## zircon terbium orthovanadate
LAK results
remark: 4f levels left out
calculated band gap: 3.40 eV

## Cu2MgSiS4 (Pmn21), on the r2SCAN structure
DD-r²SCANH with spin-orbit coupling results
calculated band gap: 3.43 eV
experimental value: band gap = 3.2 eV (powder, UV/Vis/NIR diffuse reflectance)

## PbCuAsS3 (Pmn2_1), at the r2SCAN geometry
DD-r²SCANH with spin-orbit coupling results
calculated band gap: 1.29 eV
experimental value: band gap = 1.33 eV (295 K)

## lanthanum oxide bromide (P4/nmm), at the r2SCAN geometry
HSE results
calculated band gap: 5.30 eV
experimental value: optical gap = 5.35 eV (powder, diffuse reflectance edge)

## Cu12Sb4S13 tetrahedrite
HSE06+D3 results
calculated band gap: 0.00 eV

## livingstonite (HgSb4S8)
r²SCAN+rVV10 results
calculated band gap: 1.30 eV
experimental value: band gap = 1.68 eV

## Mn2ZnAs2 (P-3m1)
r²SCAN+D4 results
calculated band gap: 0.00 eV

## TaCl5 (C2/m)
rev-vdW-DF2 results
calculated band gap: 2.66 eV